Computed values

According to DFT (PBE), the neutral tantalum vacancy (next to 4 As and 2 P) in Ta2AsP in Imm2 (36-atom cell) has a DOS near E_F (about ±0.4 eV) of 0.361 states/eV per atom. According to DFT (r2SCAN), B2 MgAu in Pm-3m has a DOS near E_F (about ±0.4 eV) of 0.265 states/eV per atom. According to GFN1-xTB (tight binding), NbSSe in P-6m2 has a DOS near E_F (about ±0.4 eV) of 1.044 states/eV per atom. According to vdW-DF-cx, a rhenium substitutional on tantalum in W2Ta in P-3m1 (1 in 9) (remark: doubtful) has a DOS near E_F (about ±0.4 eV) of 0.431 states/eV per atom. According to LAK, Mo2As3P in Cm has a DOS near E_F (about ±0.4 eV) of 0.276 states/eV per atom. According to DFT-LDA, Th4As3PTe4 in I-42m has a DOS near E_F (about ±0.4 eV) of 0.289 states/eV per atom. According to DFT (PBE), the neutral titanium vacancy in TiTaNbC3 in P3m1 (24-atom cell) has a DOS near E_F (about ±0.4 eV) of 0.273 states/eV per atom. At the DFT (PBEsol) level, V substituting for Nb in NbCo2 in Fd-3m (1 in 8) shows a DOS near E_F (about ±0.4 eV) of 1.528 states/eV per atom, a spin polarization around the Fermi energy of 1.14 % and a max. atomic spin moment m_s of 0.561 μ_B. At the DFT (PBEsol) level, Ni4AuCuSn2 in R-3m shows a DOS near E_F (about ±0.4 eV) of 0.536 states/eV per atom. According to DFT (PBEsol), a neutral carbon-on-nitrogen antisite (site 1 of 2) in Ta6CN2 in P312 (27-atom cell) has a DOS near E_F (about ±0.4 eV) of 0.311 states/eV per atom. At the DFT (PBEsol) level, Ga2Al2PNSb2 in P2 shows a DOS near E_F (about ±0.4 eV) of 0.244 states/eV per atom, an isotropic shear modulus μ (Hill approximation) of 22.56 GPa, an isotropic Young's modulus in the Voigt–Reuss–Hill (VRH) scheme of 61.39 GPa, a max. Γ phonon freq. (computed cell) of 554.6 1/cm, a Poisson's ratio (Voigt–Reuss–Hill average) of 0.360 and a longitudinal wave speed c_L in a polycrystal of 4.658 km s⁻¹. According to WC, MnPdNi6 in P4/mmm has a DOS near E_F (about ±0.4 eV) of 1.481 states/eV per atom, a spin polarization around the Fermi energy of -17.14 % and a max. atomic spin moment m_s of 2.888 μ_B. At the DFT (PBE) level, Zr3O in R-3c shows a DOS near E_F (about ±0.4 eV) of 0.622 states/eV per atom. Experiment gives Ni (Fm-3m) an ordered moment of 0.6 μB (for Ni, reduced to saturation at 0 K). At the rSCAN level, fcc nickel shows a DOS near E_F (about ±0.4 eV) of 1.217 states/eV per atom, a spin polarization around the Fermi energy of -77.12 % and a max. atomic spin moment m_s of 0.711 μ_B. At the DFT (PBE) level, Ge substituting for Al (4-fold site) in RuCoAl4 in R-3m (25% Ge) shows a DOS near E_F (about ±0.4 eV) of 0.522 states/eV per atom. At the DFT (r2SCAN) level, a scandium substitutional on titanium in TiTaC in Imma (1 in 8) shows a DOS near E_F (about ±0.4 eV) of 0.587 states/eV per atom.